Calculated properties

Sr4ZnSi3 [Amm2, No. 38]
functional: r2SCAN
remark: the magnetic order is undecided
largest atomic moment: 0.03 μB
magnetisation: 0.02 T
size of the spin polarisation at Fermi level: 14 %

ScFeGa5 [P4/mmm]
functional: r2SCAN
net moment: 0.00 μB per atom

YZr4Ru5 [R-3m, No. 166]
functional: r2SCAN
shear modulus: 81 GPa
Young's modulus: 210 GPa

thoreaulite (SnTa2O6)
functional: HSE06
complexity factor of the electrons in HSE06: 6.2
electron mass in HSE06, in the lightest direction: 1.57 mₑ
electron mass in HSE06, in the heaviest direction: 4.77 mₑ
least vertical distance from the electrons' band to the next, near its edge, in HSE06: 0.15 eV
assured complexity factor of the electrons in HSE06: 5.9
assured density-of-states mass of the electrons in HSE06: 6.75 mₑ

AgZn2GaSe4 [I-42m, No. 121]
functional: derived from a search for surface states (r2SCAN)
remark: may differ on a face or cut of like energy
share of the crystal's semilocal gap that the face keeps: 100 %

Co3Al2B2 [Cmmm, No. 65]
functional: PBEsol
computed band gap: 0.00 eV

La2HgO4 [C2/m, No. 12], neutral vacancy on the oxygen sublattice
functional: r2SCAN
change of the net moment by a vacancy: 0.00 μB

GaBi2Te [P4/mmm], (210) surface
functional: r2SCAN+rVV10
remark: perhaps lowered by a distortion
surface energy: 0.31 J/m²

SrCuSb(11-24) slab [P6_3/mmc, No. 194]
functional: r2SCAN
ionization potential: 3.55 eV

ScZrMnCo3(21-31) slab [R3m, No. 160]
functional: r2SCAN
surface energy: 2.18 J/m²

Sn8(SCN)7(SeCN)F8 [Cm, No. 8]
functional: r2SCAN+rVV10
shear modulus: 8 GPa
Young's modulus: 21 GPa

Ag2In2SiSe6 [Cc]
functional: G₀W₀@r2SCAN (with r2SCAN's spin-orbit coupling added)
computed least direct gap by G0W0 with spin-orbit coupling: 1.57 eV
computed excess of the least direct gap over the band gap by G0W0 with spin-orbit coupling: 0.00 eV

K2SiAs2 [Ibam, No. 72]
functional: HSE06
computed least direct gap: 2.09 eV
computed band gap with spin-orbit coupling: 1.70 eV

BaZnBi2 [I4/mmm, No. 139]
functional: r2SCAN+rVV10
net moment: 0.00 μB per atom

Dy4Cu3Sb8 [I-42m]
functional: r2SCAN
density: 8.43 g/cm³
energy above competing phases: 3 meV/atom
states at Fermi level: 0.27 per eV per atom

La4Pd3Sn [Pmm2, No. 25], species: O2
functional: r2SCAN
energy given off on taking up O2: 11.53 eV per molecule
mass that the first step takes up as O2: 0.6 %

RbLuZnSe3 [Cmcm, No. 63]
functional: r2SCAN+rVV10
energy of formation: -1.60 eV per atom

SrGe2 [Pnma]
functional: r2SCAN+rVV10
volume: 26.6 Å³ per atom
experiment: SrGe2 (P-3m1): volume = 25.11 Å³/atom (diffraction)

Tc3NiP4 [Pm, No. 6]
functional: r2SCAN
volume: 13.2 Å³ per atom

Sr4Ni3O9 [P321, No. 150]
functional: r2SCAN
remark: the magnetic order is undecided
net moment: 0.04 μB per atom

RbZnBr3 [P21]
functional: a fit to the RPA's screening (on r2SCAN's bands)
inverse range of the screening: 1.14 Å⁻¹

ferrotapiolite (iron(II) tantalate)
functional: r2SCAN
bulk modulus: 206 GPa

MnGe15Te8Se8 [P1, No. 1]
functional: r2SCAN
net moment: 0.00 μB per atom

ZnGaAlO4 [P4_322, No. 95]
functional: r2SCAN
energy of formation: -2.45 eV per atom